First-principles data

| Formula | Space group | experimental value | Functional | Volume [Å³ per atom] |
|---|---|---|---|---|
| rorisite (calcium chloride fluoride) | P4/nmm | volume 17.23 Å³/atom (diffraction) | r²SCANh | 17.1 |